Simulation summary

Sc2 Se3 [R-3m, No. 166]
functional: GGA-PBEsol
direction-averaged hole mass m_h (harmonic mean): 0.666 m₀

Ge1 N2 O1 Si1 [Cm, No. 8], -1% (001) biaxial strain
functional: GGA-PBEsol
remark: doubtful
direction-averaged hole mass m_h (harmonic mean): 3.123 m₀

O5 Re1 Sc2 [P4/n, No. 85], lattice fixed to that of Y2ReO5
functional: r²SCAN+D3(BJ)
direction-averaged hole mass m_h (harmonic mean): 2.242 m₀

Ba1 Br5 Cl1 Cs2 Sn1 [Amm2, No. 38]
functional: GGA-PBEsol
direction-averaged hole mass m_h (harmonic mean): 0.337 m₀

ordered InCl0.5Br0.5, nanosheet
functional: GGA-PBEsol
direction-averaged hole mass m_h (harmonic mean): 0.550 m₀

ordered Ge0.5Si2.5N4 [I-4, No. 82], +2% (110) biaxial strain
functional: GFN1-xTB (tight binding)
remark: doubtful
direction-averaged hole mass m_h (harmonic mean): 2.877 m₀

O6 Si2 Zr1 [C222, No. 21], +1.2% (001) biaxial strain
functional: r²SCAN
remark: doubtful
direction-averaged hole mass m_h (harmonic mean): 1.938 m₀

Hg1 Mg3 S3 Se1 [P3m1, No. 156]
functional: GGA-PBE
direction-averaged hole mass m_h (harmonic mean): 0.451 m₀
Voigt–Reuss–Hill shear modulus: 17.38 GPa
Young's modulus (Voigt–Reuss–Hill average): 46.83 GPa
C11: 76.13 GPa
C12: 42.80 GPa

Bi1 Br2 Cu1 I2 [P2/m, No. 10], external pressure of 3 GPa
functional: r²SCAN+rVV10
remark: doubtful
direction-averaged hole mass m_h (harmonic mean): 0.857 m₀

Li6 Mo1 O6 [R-3, No. 148]
functional: GGA-PBE
remark: doubtful
direction-averaged hole mass m_h (harmonic mean): 1.096 m₀

BaCaTi2O6 [P4/mmm], +6.75% shear strain between [110] and [001]
functional: GGA-PBEsol
direction-averaged hole mass m_h (harmonic mean): 1.145 m₀
energy relative to the unstrained structure: 16.34 meV/atom
shear stress: 6.610 GPa

Al1 Ga1 O6 Sc2 [R3, No. 146]
functional: GGA-PBE
remark: doubtful
direction-averaged hole mass m_h (harmonic mean): 2.029 m₀

S2 Se3 Te1 Zn6 [Cm, No. 8]
functional: GGA-PBEsol
remark: doubtful
direction-averaged hole mass m_h (harmonic mean): 0.274 m₀

Cd3 Mg1 S2 Se2 [Amm2, No. 38], +2.4% (010) biaxial strain
functional: PBE+D3(BJ)
direction-averaged hole mass m_h (harmonic mean): 0.313 m₀
energy relative to the unstrained structure: 7.041 meV/atom
average in-plane stress (tensile positive): 1.931 GPa

La2 Ni1 O4 [Fmmm, No. 69]
functional: GGA-PBE
remark: doubtful
direction-averaged hole mass m_h (harmonic mean): 0.530 m₀

cuprite Cu2O, -1.2% (001) biaxial strain
functional: PBEsol+D3(BJ)
direction-averaged hole mass m_h (harmonic mean): 0.324 m₀
energy relative to the unstrained structure: 0.171 meV/atom
average in-plane stress (tensile positive): -0.191 GPa
observed: unstrained Cu2O (cuprite, Pn-3m): hole mass = 0.58 m_e